NaHoS2 (R-3m): theory against experiment

Volume
- calculated, r2SCAN meta-GGA: 22.26 Å³/atom
- calculated, r²SCAN+rVV10: 21.92 Å³/atom
- expt.: 22.39 Å³/atom (293 K, diffraction)